- Ra2SrCaBr8 in C2/m, +1% uniaxial strain along [010]: HISS volume 36.3 Å³/atom
- AlRh2Li in Fm-3m: r2SCAN volume 12.6 Å³/atom
- SnSr2O2SeS in Cm, (100) in-plane biaxial strain of +0.5%: PBEsol volume 20.4 Å³/atom
- InSc2N3 in Immm: r2SCAN volume 11.9 Å³/atom
- NiRh2ScB in P4/mmm, (110) in-plane biaxial strain of +3%: MACE-MPA-0 (machine-learned potential) volume 13.7 Å³/atom
- MgCs2C2O6 in R-3m: r2SCAN volume 15.7 Å³/atom
- Mg4CsPAs2 in P4/mmm, 3 GPa: PBEsol volume 23.5 Å³/atom
- Hf2BiNaO6 in Imm2: SCAN+rVV10 volume 12.9 Å³/atom
- LiSi2P3 in Imm2: r2SCAN volume 19.0 Å³/atom
- Mg3HgTe4 in P-43m: PET-OMat-S (machine-learned potential) volume 35.1 Å³/atom
- BiCa4TeSBr in I-4m2: BEEF-vdW volume 31.0 Å³/atom
- TcKRb2O4 in I-4, 2.5 GPa: LDA volume 17.4 Å³/atom
- TaGaO4 in F-43m: r2SCAN volume 25.0 Å³/atom
- CdKSbCl6 in P312: PBEsol volume 30.5 Å³/atom
- GaN, (11-20) in-plane biaxial strain of +2%: PET-MAD-S 1.6 (machine-learned potential) volume 11.7 Å³/atom [experiment: unstrained GaN (P63mc): volume = 11.52 Å³/atom (diffraction)]
- wolframite-type MoNiO4, (010) in-plane biaxial strain of +2%: HSE12s (remark: not the ground state) volume 10.7 Å³/atom
- InIrFeTi in F-43m: SOGGA volume 14.4 Å³/atom
- Ir2Si in Fm-3m: r2SCAN volume 14.8 Å³/atom
- Ga3Rh6Zr2Hf in Immm, 5 GPa: SevenNet-0 (machine-learned potential) volume 15.5 Å³/atom
- Ru2AlSi2 in P-3m1: rMS-RPBEl volume 14.4 Å³/atom
- PdMoTiHf in P4mm: LDA volume 16.0 Å³/atom
- VO2(R), under uniaxial strain of -1% in the [110] direction: BEEF-vdW volume 10.0 Å³/atom [experiment: unstrained VO2 (P42/mnm): volume = 9.77 Å³/atom (diffraction)]
- ZnCd2Te3 in Cmc21: r2SCAN volume 32.9 Å³/atom
- Zr2TiMgC in P4/mmm: PET-OMAD-S (machine-learned potential) volume 17.5 Å³/atom
- InBa3N3 in P6_3/m: r2SCAN volume 24.1 Å³/atom
- Zn5Ga in P-3m1: PET-MAD-S 1.6 (machine-learned potential) volume 14.9 Å³/atom
- Nb2Ru in Fmmm: r2SCAN+D3(BJ)+SOC volume 16.3 Å³/atom
- WMoSiGe3 in Cm, +0.5% uniaxial strain along [100]: HSE06 volume 14.5 Å³/atom
- ZnSnS2 in R-3m: r2SCAN volume 20.2 Å³/atom
- GaSF in R3m, 6 GPa: HSE06+D3 volume 17.0 Å³/atom
- BeSe in P4_2/mnm: r2SCAN+D3(BJ) volume 17.7 Å³/atom
- RhIr2 in I4/mmm: r2SCAN+rVV10 volume 13.9 Å³/atom